Calculated properties

formula & space group & case & functional & remark & result & experimental value \\
\hline
SnPb$_3$S$_3$Se & R3m & - & SCAN0 & - & calculated minimum vertical band gap 0.989 eV & - \\
Bi$_2$VSbO$_8$ & I$\bar{4}$ & - & r2SCAN+D3(BJ) & doubtful: the cell and its end members may not have kept one structure & mixing energy relative to BiVO$_4$ and BiSbO$_4$ in the I41/a structure 13.15 meV atom⁻¹ & - \\
HfW$_2$MoSi$_4$ & Pm & - & r2SCAN+SOC & - & heat of formation -0.24 eV/atom & - \\
titanium monoxide & P$\bar{6}$2m & - & LDA & - & DOS within ~0.2 eV of E$_F$ 0.152 states/eV per atom & - \\
PdP2 & C2/c & - & r2SCAN+SOC & doubtful: it includes the strain energy of another functional's geometry & heat of formation -0.50 eV/atom & - \\
LaAlO3 & Imma & - & HSE06 & - & calculated band gap E$_g$ 5.22 eV & LaAlO3 (perovskite, R-3c): band gap = 5.6 eV \\
CaZn$_5$Te$_6$ & P$\bar{3}$1m & - & HSE12 & - & DOS within ~0.4 eV of E$_F$ 0.279 states/eV per atom; highest Γ-point phonon frequency of the simulation cell 228.4 cm-1 & - \\
Sc$_2$InAlN$_4$ & R$\bar{3}$m & biaxially strained by -1.5% in the (0001) plane & PBEsol & without LO-TO splitting & top zone-centre optical mode 692 cm-1 & - \\
magnesium hexafluorozirconate & C2/m & - & r2SCAN & - & mean nearest-neighbor separation 1.982 angstrom; conventional unit-cell parameter β 125.3 degrees; average nearest-neighbor distance at the 6-coordinate Zr site 2.012 angstrom & - \\
Ge$_2$S$_3$Te & Pm & using the Hf$_2$S$_3$Te cell parameters & r2SCAN+D3(BJ) & - & mean nearest-neighbor separation 2.500 angstrom; avg. 1NN shell distance (Ge site) 2.527 angstrom & - \\
Zr$_2$S & P6$_3$/mmc & +1.5% [0001] uniaxial strain & r2SCAN & - & DOS within ~0.2 eV of E$_F$ 0.429 states/eV per atom; strain-induced change in total energy 3.219 meV atom⁻¹; σ (uniaxial, tension positive) 3.242 GPa & - \\
CdZn$_3$Se$_3$Te & P3m1 & -0.75% [11$\bar{2}$0] uniaxial strain & HSE06 & - & calculated minimum vertical band gap 0.675 eV; strain-induced change in total energy 0.282 meV atom⁻¹; σ (uniaxial, tension positive) -0.469 GPa & - \\
Y$_2$Cl$_2$I$_3$Br & P1 & - & HSE06+D3(BJ) & doubtful & conduction-band effective mass 1.04 m₀ & - \\
Ga$_2$Al$_5$P$_4$Sb$_3$ & R3m & - & HSE06 & - & conduction-band effective mass 0.16 m₀ & - \\
Cu$_2$SnGeO$_6$ & Pmm2 & - & v2-sregTM & not the ground state & net spin moment 0.20 μB/atom & - \\
TiRhSi & Pnma & - & LDA & - & atomic volume 13.9 Å3/atom & - \\
BaNi$_2$Al$_2$ & C2/m & - & PBEsol & - & atomic volume 19.8 Å3/atom & - \\
tantala & Cmmm & pressure: 3 GPa & r2SCAN & - & atomic volume 13.6 Å3/atom & Ta2O5 (Pmmm) at ambient pressure: volume = 12.73 Å³/atom (diffraction) \\
CsRbLi$_2$Zn$_2$O$_4$ & C222 & +1% [001] uniaxial strain & r2SCAN+D3(BJ)-ATM & - & strain-induced change in total energy 0.532 meV atom⁻¹; σ (uniaxial, tension positive) 1.184 GPa & - \\
CaWO4 & I41/a & - & HSE06 & - & calculated band gap E$_g$ 5.83 eV & - \\
HfTi3Si2C6 & P3m1 & - & PBEsol & doubtful & static dielectric constant κ 25.1 & - \\
β-indium monoselenide & P6$_3$/mmc & uniaxial [11$\bar{2}$0] strain of +1%, laterally clamped & r2SCAN+D3(BJ) & - & calculated minimum vertical band gap 0.796 eV & unstrained InSe (P63/mmc): band gap = 1.34 eV (12 K, photoluminescence) \\
La$_2$SbTe & R3m & - & PET-MAD-S 1.6 (machine-learned potential) & - & atomic volume 35.1 Å3/atom & - \\
GeGa$_2$O$_4$ & Ama2 & +2% biaxial (010) strain at constant perpendicular cell length & MACE-MPA-0 (machine-learned potential) & - & strain-induced change in total energy 5.302 meV atom⁻¹; mean in-plane normal stress in the tension-positive convention 2.707 GPa & - \\
Ga$_2$Al$_3$As$_5$ & Cm & pressure: 1 GPa & r2SCAN & - & atomic volume 22.5 Å3/atom & - \\
VCo2 & Immm & on the lattice of WCo2 & PBEsol & - & min. optical phonon freq. at Γ (imag. as negative) 145.7 cm-1 & - \\
PtPd$_3$ & R$\bar{3}$m & - & HSE12s & - & calculated band gap E$_g$ 0.00 eV & - \\
ZnHfO$_3$ & R$\bar{3}$ & - & r2SCAN+D3(BJ)-ATM & - & heat of formation -2.84 eV/atom & - \\
NbTi$_5$C$_6$ & P$\bar{3}$m1 & +1.5% [0001] uniaxial strain & GFN1-xTB (tight binding) & - & atomic volume 9.4 Å3/atom & - \\
NaH$_3$N$_3$C$_3$O$_3$Cl & R3m & biaxially strained by -1.5% in the (0001) plane & r2SCAN & - & static dielectric constant κ 4.0 & - \\
In$_4$AlP$_4$Bi & Imm2 & - & PET-OMAD-S (machine-learned potential) & - & atomic volume 26.4 Å3/atom & - \\
K$_2$TaNbO$_6$ & R3m & - & PET-OMAD-S (machine-learned potential) & - & C44 42.28 GPa; ν$_H$ 0.329; longitudinal wave velocity of the polycrystalline aggregate 6.026 km s⁻¹; S-wave velocity of the polycrystalline material 3.046 km s⁻¹; θ$_D$ from elastic constants 435.5 K & - \\